DFT results

Q: What does PBEsol give for tetragonal CsSrP [#129]?
A: The second-order elastic constant C13 is 14.29 GPa, the second-order elastic constant C33 is 36.55 GPa, the second-order elastic constant C44 is 4.25 GPa, the polycrystalline Poisson's ratio ν (Hill average) is 0.312, the polycrystalline longitudinal elastic wave velocity vl is 2.954 km s⁻¹ and the S-wave velocity of the polycrystalline material is 1.544 km s⁻¹.

Task: estimate the PBEsol result for Sr2CdPBi [P4/mmm].
Answer: cell volume per atom 32.3 Å³ per atom

Task: estimate the rev-vdW-DF2 result for TaSb [P213] (on the lattice of ScSb).
Answer: theoretical VBM–CBM gap 0.00 eV

Q: What does PBEsol give for rhombohedral V2GaC [#166]?
A: The formation energy per atom is -0.50 eV per atom.

Q: What does revTPSS give for Rh3Zn2 [R-3m] (remark: doubtful: it includes the strain energy of another functional's geometry)?
A: The formation energy per atom is -0.09 eV per atom.

Task: estimate the r2SCAN result for hexagonal ZnTe [#186] (relaxed from P63mc polymorph 1).
Answer: theoretical minimum direct band gap 1.804 eV
As measured, ZnTe (F-43m) has a band gap of 2.3 eV (bulk).

Task: estimate the PBEsol result for tetragonal Mn2Fe3Ni2 [#107] (-1% equibiaxial strain in (110)) (remark: doubtful).
Answer: unit-cell edge length a 2.436 Å, c-axis length 24.36 Å, ρ 9.075 g/cc, average nearest-neighbor distance ⟨dNN⟩ 2.409 Å, minimum distance from Ni to its nearest neighbors 2.433 Å and longest Ni–X distance (X = first-shell neighbor) 2.483 Å

Task: estimate the MACE-MPA-0 (machine-learned potential) result for monoclinic Cu2CdSiSe3Te [#8].
Answer: formation energy per atom -0.33 eV per atom

Q: What does r2SCAN give for Fr3YLu2S6 [C2/m]?
A: The cell volume per atom is 29.1 Å³ per atom.

Q: What does non-SCC DFTB+LJ (tight binding) give for monoclinic benzene (C6H6) [P21/c] (at 4 GPa) (remark: doubtful)?
A: The effective mass of electrons is 7.51 m_e.

Task: estimate the LDA result for Pt5Ag [P4/mmm].
Answer: mean density of states in a window of roughly ±0.2 eV centred on EF 1.391 states/eV per atom

Task: estimate the LDA result for FeIn4 [Im-3m].
Answer: formation energy per atom 0.00 eV per atom

Task: estimate the r2SCAN result for rhombohedral ordered AlAs0.375Sb0.625 [#160] (pressure: 4 GPa).
Answer: cell volume per atom 25.5 Å³ per atom

Q: What does r2SCAN+D3(BJ) give for monoclinic C12H10Se2 [#14]?
A: The cell volume per atom is 11.6 Å³ per atom.

Task: estimate the MACE-MPA-0+D3(BJ) (machine-learned potential) result for In3GaPAs3 [P3m1] (+0.75% biaxial strain in the (0001) plane).
Answer: elastic strain energy 1.160 meV/atom and average in-plane stress (tensile positive) 0.919 GPa

Task: estimate the PET-OMAD-S (machine-learned potential) result for monoclinic CdGePAs [#9].
Answer: cell volume per atom 23.5 Å³ per atom

Q: What does rVV10 give for triclinic C4H12F4O2Se2Sn2 [#2] (uniaxial strain ∥ [100]: +2.4%, transverse dimensions constant)?
A: The effective mass of electrons is 1.16 m_e.

Task: estimate the HSE12s result for triclinic NiAg2Cu2Ir2 [#1] (Cm chemical order, 46% hetero-pairs) (remark: doubtful: it includes the strain energy of another functional's geometry).
Answer: energy difference ΔE with respect to the Cm arrangement having 82% dissimilar-atom pairs -122.0 meV/atom

Task: estimate the r2SCAN result for SrCd4Ge3 [P4/mmm].
Answer: cell volume per atom 23.7 Å³ per atom

Task: estimate the r2SCAN+D3(BJ) result for trigonal Hf4ZrS6Se4 [#156] (pressure: 0.5 GPa).
Answer: effective mass of electrons 0.62 m_e

Task: estimate the SOGGA result for MnCoZrSi2 [I-4m2].
Answer: cell volume per atom 13.5 Å³ per atom

Task: estimate the r2SCAN result for orthorhombic MgCdHg2S4 [#25].
Answer: ρ 5.528 g/cc, average nearest-neighbor distance ⟨dNN⟩ 2.503 Å, unit-cell edge length a 4.154 Å, b-axis length 8.300 Å, c-axis length 5.803 Å and mean bond length between the S site and its 4 nearest neighbours 2.534 Å

Task: estimate the evGW@r2SCAN result for monoclinic InNbO4 [#13] (uniaxial strain ∥ [010]: +1.5%, transverse dimensions constant).
Answer: theoretical VBM–CBM gap 5.30 eV

Q: What does HSE06 give for Ag2PdO2 [Immm]?
A: The theoretical VBM–CBM gap is 1.07 eV.

Task: estimate the r2SCAN result for rhombohedral Au5Ge [#155].
Answer: formation energy per atom 0.08 eV per atom

Task: estimate the PET-OMat-S+D3(BJ) (machine-learned potential) result for rhombohedral Xe [#166] (pressure: 4 GPa).
Answer: cell volume per atom 40.5 Å³ per atom

Q: What does r2SCAN+rVV10 give for graphite (C) [#194] (uniaxial strain ε = +0.75% along [1-100])?
A: The cell volume per atom is 8.8 Å³ per atom.
When unstrained C (P63/mmc) is measured, the volume is 8.82 Å³/atom (diffraction).

Task: estimate the HSE12s result for tetragonal HfNi2Al5 [#139] (-4.5% equibiaxial strain in (001), other strain components zero).
Answer: theoretical VBM–CBM gap 0.00 eV

Task: estimate the PBEsol result for PbNiC2O6 [R-3m] (at 2.5 GPa) (remark: doubtful).
Answer: effective mass of electrons 1.66 m_e

Q: What does HISS give for a free-standing 2D crystal of WMoS3Se?
A: The theoretical VBM–CBM gap is 2.23 eV.

Task: estimate the r2SCAN result for trigonal HgZnSSe [#156].
Answer: formation energy per atom -0.52 eV per atom

Task: estimate the r2SCAN result for monoclinic ordered Ga0.5Al0.5As [#12] (at the lattice parameters of GaAlP2).
Answer: average nearest-neighbor distance ⟨dNN⟩ 2.372 Å and mean bond length between the As site and its 4 nearest neighbours 2.374 Å